DFT results

LaCo2Al9 (P6/mmm, No. 191), (30-31) slab, non-spin-polarized by r2SCAN => surface energy 1.42 J/m2
Mg5Ta4O15 (P1, No. 1), (102) slab by r2SCAN => surface energy 1.17 J/m2
wurtzite InSb (P63mc) by r2SCAN+rVV10 => energy of the cheapest swap of two unlike atoms 1.79 eV
ordered ThTe1.5Se0.5 (P21/m, No. 11) by r2SCAN+rVV10 => volume 29.7 Å³/atom
CaPtCu4 (P-6m2) by r2SCAN => net magnetic moment 0.00 μB/atom
Ni8PdPt3Ir4O32 (Pmm2, No. 25) by r2SCAN (remark: the magnetic order is undecided) => largest atomic moment 1.09 μB, magnetisation 0.22 T, size of the spin polarisation at Fermi level 31 %, lead of parallel spins over the best other order 6 meV per magnetic atom
V4Os (I4/m, No. 87) by r2SCAN => bulk modulus 242 GPa
K2Mg2BiSb (P4mm, No. 99) by r2SCAN => density 3.87 g/cm³, energy above competing phases 2 meV/atom, cohesive energy 2.35 eV/atom
AlZr3Si2S3 (Pmmn, No. 59) by r2SCAN => formation energy -1.30 eV/atom
MnGa15As15Se (Cm, No. 8) by r2SCAN => shear modulus 43 GPa, Young's modulus 106 GPa
ZrNTe (R-3m), (0001) surface by r2SCAN => surface energy 0.03 J/m2
Ca18HfOsMo4O36 (P-3, No. 147) by HSE06 => calculated band gap with spin-orbit coupling 0.82 eV
ZnAl2As2Te (Pmn21, No. 31) by r2SCAN => volume 24.6 Å³/atom
Ba7Ta8O24 (Pm-3m, No. 221), compare: mixture by RPBE => volume in RPBE 14.39 Å³ per atom, formation energy in RPBE -2.712 eV per atom
Nb2SiTe4 (P21/c) by r2SCAN => net magnetic moment 0.00 μB/atom
RbYHf2O6 (P21/c, No. 14) by r2SCAN => shear modulus 53 GPa, Young's modulus 137 GPa
CoGeAs (P21/c, No. 14) by r2SCAN => volume 15.1 Å³/atom
Mg2NbN3 (P21/c, No. 14) by HSE06 => calculated band gap 2.22 eV
CaGe2O5 (P-1, No. 2), chlorine at an interstitial site (Cl_i) by r2SCAN, against HSE06's band edges => defect's donor level, below the conduction-band bottom 2.20 eV, defect's deepest level, from the nearer band edge 2.20 eV, defect's acceptor level, above the valence-band top 2.43 eV
Cs4RbBiNbO3 (P21/c, No. 14) by r2SCAN+rVV10 => net magnetic moment 0.00 μB/atom
K3VS4 (Pnma, No. 62) by r2SCAN+rVV10 => volume 26.9 Å³/atom; vs experiment: volume 27.56 Å³/atom (diffraction)
Co2O3 (C2/m) by r2SCAN+U => calculated least direct gap 1.39 eV
Li4(C2)(CN2) (P4/mmm, No. 123), (100) slab by r2SCAN (remark: perhaps lowered by a distortion) => surface energy 0.42 J/m2
ThOs2P2 (P3221) by r2SCAN+rVV10 => shear modulus 74 GPa, Young's modulus 198 GPa
AsON (I212121) by r2SCAN+rVV10 => density 4.02 g/cm³, energy above competing phases 488 meV/atom, cohesive energy 3.82 eV/atom
RbAg6Cl12 (R-3, No. 148) by r2SCAN+rVV10 => formation energy -0.78 eV/atom
B2AsP (P-4m2) by r2SCAN+rVV10 => density 4.20 g/cm³, energy above competing phases 23 meV/atom, cohesive energy 5.09 eV/atom
K19InSn(CN2)11 (P1, No. 1) by r2SCAN+rVV10 => volume 18.1 Å³/atom
TiNb15Co16Ge12Si4 (I-43m, No. 217) by r2SCAN => density 7.76 g/cm³, energy above competing phases 27 meV/atom, cohesive energy 5.58 eV/atom, states at Fermi level 0.33 per eV per atom
B2CS (I-42d) by r2SCAN => volume 8.8 Å³/atom
HgCd2O2(OH)Cl (C2/m, No. 12) by r2SCAN+rVV10 => formation energy -1.07 eV/atom
YbAgSn (P-6m2, No. 187) by r2SCAN => formation energy -0.58 eV/atom